r²SCAN gives Cd2Zr3 (No. 139) (remark: the magnetic order is undecided) a largest atom-resolved magnetic moment of 0.52 μB, a net magnetization of 0.08 T, a Fermi-level spin polarization magnitude of 0.0 % and an energy by which FM order is favored over the best competing order of 0.0 meV per magnetic atom.
r²SCAN gives NiSc2 (No. 140) a largest atom-resolved magnetic moment of 0.25 μB, a net magnetization of 0.21 T, a Fermi-level spin polarization magnitude of 40 % and an energy by which FM order is favored over the best competing order of 13 meV per magnetic atom.
r²SCAN gives EuKS2 (No. 166) (remark: the magnetic order is undecided) a largest atom-resolved magnetic moment of 6.32 μB, a net magnetization of 0.64 T, a Fermi-level spin polarization magnitude of 100 % and an energy by which FM order is favored over the best competing order of 0.0 meV per magnetic atom.
r²SCAN predicts that L12 GaFe3 has a largest atom-resolved magnetic moment of 2.60 μB, a net magnetization of 1.75 T, a Fermi-level spin polarization magnitude of 48 % and an energy by which FM order is favored over the best competing order of 155 meV per magnetic atom. Experimentally, GaFe3 (Fm-3m) has an ordered moment of 1.7 μB (for Fe).
r²SCAN+rVV10 predicts that EuCuCl4 (Fddd) has a largest atom-resolved magnetic moment of 6.53 μB, a net magnetization of 0.47 T and a Fermi-level spin polarization magnitude of 100 %.
r²SCAN+rVV10 gives tetratitanium heptaoxide (Ti4O7) (No. 12) (remark: the magnetic order is undecided) a largest atom-resolved magnetic moment of 0.13 μB, a net magnetization of 0.04 T, a Fermi-level spin polarization magnitude of 38 % and an energy by which FM order is favored over the best competing order of 2.6 meV per magnetic atom.
r²SCAN gives BeMn2 (No. 140) a largest atom-resolved magnetic moment of 3.24 μB, a net magnetization of 0.00 T, a Fermi-level spin polarization magnitude of 0.0 % and an energy by which FM order is favored over the best competing order of -201.3 meV per magnetic atom.
r²SCAN+rVV10 predicts that LaCoC (P42/mmc) has a largest atom-resolved magnetic moment of 1.30 μB, a net magnetization of 0.00 T, a Fermi-level spin polarization magnitude of 0.0 % and an energy by which FM order is favored over the best competing order of -83 meV per magnetic atom.
r²SCAN gives Ga2Tc3Zr (No. 164) a largest atom-resolved magnetic moment of 0.70 μB, a net magnetization of 0.27 T, a Fermi-level spin polarization magnitude of 19 % and an energy by which FM order is favored over the best competing order of 14.6 meV per magnetic atom.
r²SCAN predicts that Rb2CaNiH6 (Fm-3m) has a largest atom-resolved magnetic moment of 1.28 μB, a net magnetization of 0.00 T and an energy by which FM order is favored over the best competing order of -35 meV per magnetic atom.
r²SCAN predicts that CoCuSm2O6 (No. 148) (remark: 4f moments left out) has a largest atom-resolved magnetic moment of 0.85 μB, a net magnetization of 0.22 T and an energy by which FM order is favored over the best competing order of 48 meV per magnetic atom.
r²SCAN gives PaOS (No. 129) a largest atom-resolved magnetic moment of 0.60 μB and a net magnetization of 0.00 T.
r²SCAN+rVV10 gives PdBr2F (C2) a largest atom-resolved magnetic moment of 1.09 μB, a net magnetization of 0.00 T and an energy by which FM order is favored over the best competing order of -15 meV per magnetic atom.
r²SCAN predicts that ordered CrSe0.5S0.5 (No. 5) has a largest atom-resolved magnetic moment of 3.35 μB, a net magnetization of 0.00 T and an energy by which FM order is favored over the best competing order of -54 meV per magnetic atom.
r²SCAN gives K2NaCuF6 (Fm-3m) a largest atom-resolved magnetic moment of 1.22 μB, a net magnetization of 0.00 T and an energy by which FM order is favored over the best competing order of -3 meV per magnetic atom.
r²SCAN predicts that Pd2MnSn (Fm-3m) has a largest atom-resolved magnetic moment of 4.21 μB, a net magnetization of 0.78 T, a Fermi-level spin polarization magnitude of 10 % and an energy by which FM order is favored over the best competing order of 31 meV per magnetic atom. In the lab, Pd2MnSn (Fm-3m) shows an ordered moment of 4.23 μB (for Mn, magnetic and neutron diffraction study) and a saturation moment per atom of 1.06 μB (L2_1).